[DFT (LDA)] TaNbAsP in Imm2, (100) plane strained biaxially by +0.5%: average volume per atom = 16 Å3/atom
[MACE-MPA-0+D3(BJ) (machine-learned potential)] Sn2SSe3 in P-3m1, uniaxial [1-100] strain of -1%: average volume per atom = 25 Å3/atom
[DFT-PBE] Co2CS in Pmn21, (010) plane strained biaxially by -1%: average volume per atom = 11 Å3/atom
[GFN1-xTB (tight binding)] MnP-type NiSi, (001) plane strained biaxially by +2% (remark: doubtful: it relaxed to a cell whose proportions differ from the given one's by over 8%): average volume per atom = 14 Å3/atom; vs observed: unstrained NiSi (Pnma): volume 12.09 Å³/atom (diffraction)
[DFT-PBEsol] MoFeP in Pnma, +0.5% uniaxial strain along [001]: average volume per atom = 12 Å3/atom
[rev-vdW-DF2] InBN2 in P-6m2: average volume per atom = 13 Å3/atom
[DFT-PBE] Nb3VCN3 in Pmm2, uniaxial [010] strain of -2%: average volume per atom = 10 Å3/atom
[rev-vdW-DF2] Ge2BiAsTe5 in P3m1, P3m1 atomic arrangement with 40% mixed pairs: average volume per atom = 29 Å3/atom
[PET-OMAD-S (machine-learned potential)] Cr2AlC MAX phase in P63/mmc, at 3 GPa: average volume per atom = 11 Å3/atom
[PET-OMat-S (machine-learned potential)] SrScCu10 in P6/mmm, uniaxial [0001] strain of -1.5%: average volume per atom = 15 Å3/atom
[SevenNet-0 (machine-learned potential)] InGa2PSb2 in Imm2, uniaxial [100] strain of +2.4%: average volume per atom = 29 Å3/atom
[PBE+U] CaMg4La in F-43m: average volume per atom = 28 Å3/atom